{"formula": "hcp Ru", "sg": "P63/mmc", "case": "at 8 GPa", "xc": "GFN1-xTB (tight binding)", "remark": "without LO-TO splitting", "highest zone-center phonon frequency [cm-1]": 232}
{"formula": "CdTiSb2", "sg": "R3m", "xc": "PW91", "remark": "doubtful: it includes the strain energy of another functional's geometry", "formation energy [eV/atom]": 0.13}
{"formula": "NbSe2", "case": "sheet, +1.2% biaxial strain in its plane", "xc": "PBE", "lowest optical phonon at the zone centre (negative if imaginary) [cm⁻¹]": 122.0}
{"formula": "Sn2SO", "case": "sheet, -2% biaxial strain in its plane", "xc": "HSE06@PBE", "remark": "doubtful", "electron affinity [eV]": 3.42}
{"formula": "ScAlN2", "sg": "P3m1", "case": "at 10 GPa", "xc": "GW (G0W0@PBEsol)", "theoretical band gap [eV]": 3.18}
{"formula": "wurtzite BP", "sg": "P63mc", "xc": "HSE03", "theoretical smallest direct gap [eV]": 3.424, "measured": "BP (F-43m): smallest direct gap = 4.25 eV (film, photo- and electroreflectance)"}
{"formula": "HgMnSSe", "sg": "R3m", "xc": "PBEsol", "net magnetic moment [μB/atom]": 0.65}
{"formula": "WMoS4", "case": "sheet, +3% uniaxial strain in its plane, at right angles to a shortest lattice vector, other dimensions held", "xc": "PW91", "theoretical smallest direct gap [eV]": 1.664}
{"formula": "Ag4SSe", "sg": "Amm2", "xc": "r2SCAN", "remark": "doubtful: it relaxed to a cell whose proportions differ from the given one's by over 8%", "volume [Å³/atom]": 21.5}
{"formula": "Co2GeSi", "sg": "P21", "case": "+3% shear strain between [001] and [010]", "xc": "PBEsol", "energy relative to the unstrained cell [meV/atom]": 3.502, "shear stress [GPa]": 3.333}
{"formula": "GaAl3O6", "sg": "Cm", "xc": "MACE-MPA-0+D3(BJ) (machine-learned potential)", "formation energy [eV/atom]": -2.82}
{"formula": "KLiTe2", "sg": "P63/mmc", "case": "at 2 GPa", "xc": "PBE+D4", "volume [Å³/atom]": 30.9}
{"formula": "rocksalt CdO", "xc": "r2SCAN", "volume [Å³/atom]": 13.2, "measured": "volume = 12.94 Å³/atom (diffraction)"}
{"formula": "KNa2NiO3", "sg": "Cmcm", "xc": "PBE+U", "formation energy [eV/atom]": -1.41}
{"formula": "Ga3Al4P7", "sg": "R3m", "case": "R3m order with 43% unlike pairs", "xc": "revPBE+D3(BJ)", "remark": "doubtful: it includes the strain energy of another functional's geometry", "formation energy [eV/atom]": -0.49}
{"formula": "SrIn2P2", "sg": "P63/mmc", "case": "-3% uniaxial strain along [0001]", "xc": "PBE", "theoretical smallest direct gap [eV]": 0.173}
{"formula": "Li7MnAs4", "sg": "P-42m", "xc": "PBE", "volume [Å³/atom]": 19.0}
{"formula": "NaLiNb2O6", "sg": "R3", "xc": "PBEsol", "formation energy [eV/atom]": -2.67}
{"formula": "HfV2W3", "sg": "Cmmm", "xc": "SevenNet-l3i5 (machine-learned potential)", "formation energy [eV/atom]": -0.01}
{"formula": "TaO2", "sg": "R-3m", "xc": "PBE+D3(BJ)", "volume [Å³/atom]": 12.4, "measured": "TaO2 (I41/a): volume = 11.31 Å³/atom (diffraction)"}
{"formula": "Na2LiS3", "sg": "Amm2", "xc": "PBE", "theoretical smallest direct gap [eV]": 1.651}
{"formula": "NiCu3", "sg": "Cmmm", "case": "at 1.5 GPa", "xc": "PBEsol", "density of states within about 0.2 eV of the Fermi level [states/eV per atom]": 0.507, "mean Fermi velocity [10⁵ m/s]": 5.488}
{"formula": "Ca2LaFeO6", "sg": "R-3", "xc": "PET-OMat-S (machine-learned potential)", "lowest optical phonon at the zone centre (negative if imaginary) [cm⁻¹]": 144.9}
{"formula": "Ni6AuCu2Sn3", "sg": "Immm", "case": "+2% biaxial strain in the (100) plane", "xc": "MACE-MPA-0 (machine-learned potential)", "energy relative to the unstrained cell [meV/atom]": 6.894, "mean in-plane stress, positive in tension [GPa]": 3.795}